First-principles data

ScAl4N5 (space group Immm) by r2SCAN meta-GGA => volume per atom 8.9 Å³/atom
Pd₄Ag (space group R3̄m), +1% [112̄0] uniaxial strain by PET-OMAD-S (machine-learned potential) => volume per atom 14.9 Å³/atom
Pd₃Au₃In₂ (space group Pmmm), -1.5% [001] uniaxial strain by MACE-MPA-0 (machine-learned potential) => volume per atom 17.5 Å³/atom
GaAl₃BP₅ (space group R3m), +1% biaxial strain parallel to (101̄0) by PET-MAD-S 1.6 (machine-learned potential) => volume per atom 19.0 Å³/atom
AuAlO₂ (space group Pna2₁) by HSE06 hybrid DFT => volume per atom 13.9 Å³/atom
Ge₃SeTe₂ (space group Pmmn), -1.2% [100] uniaxial strain by BEEF-vdW => volume per atom 27.7 Å³/atom
N (space group C2221), at 1 GPa by PET-OMAD-S+D3(BJ) (machine-learned potential) => volume per atom 18.0 Å³/atom
Sr₂Ti₂As₂OF₂ (space group I4/mmm) by DFT (PBEsol) => volume per atom 17.2 Å³/atom
RuPd₂NiSi₄ (space group Pm), +0.5% [010] uniaxial strain by PET-MAD-S 1.6 (machine-learned potential) => volume per atom 13.7 Å³/atom
SnSb₃ (space group R3̄m) by SCAN+rVV10 => volume per atom 28.7 Å³/atom
ordered Cd₀.₂Zn₀.₈S₀.₄Se₀.₆ (space group Imm2) by r2SCAN+rVV10 => volume per atom 22.2 Å³/atom
PtCu₅ (space group Cmmm), external pressure of 5 GPa by EAM (force field) => volume per atom 11.4 Å³/atom
Na2CuF4 (space group P21/c), +2.4% biaxial strain in the (010) plane by r2SCAN meta-GGA => volume per atom 12.2 Å³/atom [measured: unstrained Na2CuF4 (P21/c): volume = 12.26 Å³/atom (diffraction)]
Ti₄VC₂N₃ (space group R3m) by PET-OMat-S (machine-learned potential) => volume per atom 9.7 Å³/atom
Li4Pd2GaAl (space group P-6m2) by r2SCAN meta-GGA => volume per atom 15.8 Å³/atom
Fe₂Ga (space group P3̄m1) by HSE06 hybrid DFT => volume per atom 12.9 Å³/atom
ordered SrPt₂Ga₁.₅Al₀.₅ (space group P4̄m2), +1% [001] uniaxial strain by DFT (PBEsol) => volume per atom 19.2 Å³/atom
TiSn₃S₆Se₂ (space group R3̄m) by r2SCAN+rVV10 => volume per atom 23.3 Å³/atom
Cs₂HI (space group P4/mbm), +0.5% biaxial strain parallel to (001) by MS2 => volume per atom 43.5 Å³/atom
Ca₅PdAg₄ (space group P4/mmm) by r2SCAN meta-GGA => volume per atom 24.3 Å³/atom
CrMoSi₃C₅ (space group R3m) by r2SCAN meta-GGA => volume per atom 11.1 Å³/atom
Cd₆HgTe₇ (space group R3m) by r2SCAN meta-GGA => volume per atom 35.3 Å³/atom
LuZr₄TiGe₄ (space group P4/m) by SevenNet-l3i5 (machine-learned potential) => volume per atom 19.7 Å³/atom
Sr4PSbICl (space group P1) by SevenNet-l3i5+D3(BJ) (machine-learned potential) => volume per atom 34.0 Å³/atom